wurtzite InN (P63mc), -1.6% uniaxial strain along [11-20] / r2SCAN meta-GGA (remark: without LO-TO splitting) / ω_max(Γ) 578 cm^-1 [observed: InN (F-43m): highest zone-centre phonon 457 cm⁻¹ (film, Raman scattering)]
Mg4RbP2As (P4/mmm) / GGA-PBEsol (remark: without LO-TO splitting) / ω_max(Γ) 347 cm^-1